DFT results

| compound | space group | system | functional | remark | result | expt. |
|---|---|---|---|---|---|---|
| In5Ga3P8 | P1 | Sn substituting for In (site 1 of 5), 1 in 10 | PBEsol | doubtful | substitution energy 1.1 eV | - |
| Ba4Sr3Ca2 | C2/m | (010) surface, 13.3 Å film | PBEsol | - | surface energy 0.4 J/m2 | - |
| Cs2BrClF2 | I4mm | neutral F vacancy defect (Vac_F) (next to 1 Cl and 5 Cs), 30-atom simulation cell | r2SCAN | - | mean outward shift of the defect site's first shell of neighbours -0.063 Å; largest shift of a host atom 1.198 Å | - |
| ZrZn3 | P6_3/mmc | neutral Zr vacancy defect (Vac_Zr), 24-atom simulation cell | r2SCAN | - | mean outward shift of the defect site's first shell of neighbours -0.151 Å; largest shift of a host atom 0.392 Å | - |
| Mn2Fe9Co5 | P4/mmm | neutral Co vacancy defect (Vac_Co) (site 3 of 3), 32-atom simulation cell | PBEsol | - | density of states within about 0.4 eV of the Fermi level 0.958 states/eV per atom; spin polarisation near the Fermi level 5.96 %; net spin moment of the cell 64.87 μB; largest spin moment on one atom 2.599 μB | - |
| CuTa2O6 | Immm | Cu-site Al (Al_Cu) (site 2 of 2), on 1 of 4 sublattice sites | LC-ωPBE | doubtful | calculated widest gap near the Fermi level 4.917 eV | undoped CuTa2O6 (phase not stated): band gap = 2.4 eV (approximate) |
| FeSi-type PtAl | - | Pt-site Ir (Ir_Pt), on 1 of 16 sublattice sites | SevenNet-0 (machine-learned potential) | - | substitution energy 0.1 eV | - |
| K2Na2CuPdS4 | Cm | - | r2SCAN | - | volume 22 Å³/atom | - |
| YCo4Ni8 | C2/m | neutral antisite Co on the Ni sublattice (Co_Ni) (10-fold site), 26-atom supercell, elemental reference states | MACE-MPA-0 (machine-learned potential) | - | defect formation energy 0.1 eV | - |
| Y4Au3Zn | P4/mmm | Zn-site Sn (Sn_Zn), on 1 of 4 sublattice sites | OFR2 | doubtful: it includes the strain energy of another functional's geometry | substitution energy -0.6 eV | - |
| ordered Ga0.6Al0.4P0.6Sb0.4 | Imm2 | (100)-oriented surface, 4.0 Å thick | PBEsol | - | electron affinity 3.9 eV | - |
| CrFe2Rh3 | Cmmm | (010)-oriented surface, 5.6 Å thick | PBEsol | doubtful | mean distance to the nearest neighbour 2.549 Å; distance between the film's outermost nuclei 3.735 Å; shortest distance between two atoms 2.511 Å | - |
| MgAg2SnTe4 | I-42m | - | WC | doubtful: it includes the strain energy of another functional's geometry | energy of formation -0.2 eV/atom | - |
| ordered Mg0.2Zn0.8Se0.8Te0.2 | Imm2 | (010)-oriented surface, 4.1 Å thick | r2SCAN | - | ionization energy 5.7 eV | - |
| Ca2BiO4 | Fd-3m | neutral Bi vacancy defect (Vac_Bi), 56-atom simulation cell | HSE06 | - | density of states within about 0.4 eV of the Fermi level 0.177 states/eV per atom | - |
| La5Au | P4/mmm | - | PBEsol | without LO-TO splitting | top optical phonon 103 cm-1 | - |
| DyNiIn2 | Cmcm | (010) surface, 10.2 Å film | PBEsol | - | surface energy 1.0 J/m2 | - |
| InGaZnO4 | R3m | In-site Li (Li_In), on 1 of 4 sublattice sites | r2SCAN+D4 | - | net spin moment of the cell 2 μB; largest spin moment on one atom 0.542 μB | - |
| Gd5Se2O10Br3 | C2/m | Se-site In (In_Se), on 1 of 4 sublattice sites | r2SCAN | - | net spin moment of the cell 71 μB; largest spin moment on one atom 6.921 μB | - |
| ordered In0.75Ga0.25As0.625Sb0.375 | Pm | - | r2SCAN | - | calculated gap between filled and empty levels 0.000 eV | - |
| TaOI2 | C2/m | atomically thin sheet, number of layers: 2 | HSE06+D3 | - | mean distance to the nearest neighbour 2.375 Å; height between the outermost atoms 12.31 Å; mean spacing of the layers 7.707 Å | - |
| BeZn3Te4 | I-42m | Te-site Sb (Sb_Te), on 1 of 16 sublattice sites | HSE06 | - | calculated widest gap near the Fermi level 2.303 eV; calculated gap between filled and empty levels 0.000 eV | - |
| Ag2HgGeTe4 | I-42m | (100)-oriented surface, 9.5 Å thick | PBEsol | - | electron affinity 4.8 eV | - |
| Ca2Pd6Ga | C2/m | - | r2SCAN | - | lattice constant a 9.715 Å; lattice constant b 5.657 Å; lattice constant c 6.111 Å | - |
| GeCu2O4 | C2/c | - | MS2 | - | largest spin moment on one atom 0.695 μB | GeCu2O4 (I41/amd): ordered moment = 0.89 μB (for Cu, 2 K, neutron powder diffraction) |
| Hf5Fe4Cu | P4/mmm | - | PBEsol | - | lowest optical phonon at the zone centre (negative if imaginary) 41.90 cm⁻¹ | - |
| GdFeSi | P4/nmm | neutral Fe interstitial, 24-atom cell | PBEsol+DMFT | - | largest lasting moment of a d shell in the paramagnet 0.375 μB; largest instantaneous moment of a d shell 1.745 μB | - |
| Hf5Ru4Co | P4/mmm | (110)-oriented surface, 9.1 Å thick | HSE06 | doubtful: it includes the strain energy of another functional's geometry | surface energy 2.4 J/m2 | - |
| TiHfTaSe6 | P3m1 | neutral Se vacancy defect (Vac_Se) (site 3 of 6), 36-atom simulation cell | HSE06+D3(BJ) | - | density of states within about 0.4 eV of the Fermi level 0.283 states/eV per atom | - |
| TaTiRu4Rh2Al4 | I4mm | - | PBEsol | - | energy of formation -0.8 eV/atom | - |
| TaCoAl2 | P4/mmm | neutral Al vacancy defect (Vac_Al), 32-atom supercell, elemental reference states | HSE06 | doubtful: it includes the strain energy of another functional's geometry | defect formation energy 3.2 eV | - |
| Zr2AgAl2 | P4/mbm | (100)-oriented surface, 13.2 Å thick | HISS | - | density of states within about 0.2 eV of the Fermi level 0.364 states/eV per atom | - |